Calculated properties

[DFT-PBE] ordered K2Se0.75S0.25 (space group Pm-3m): mean atomic volume = 37.8 Å^3/atom
[SevenNet-l3i5 (machine-learned potential)] h-TiAl2: mean atomic volume = 15.9 Å^3/atom; vs measured: volume = 16.09 Å³/atom (diffraction)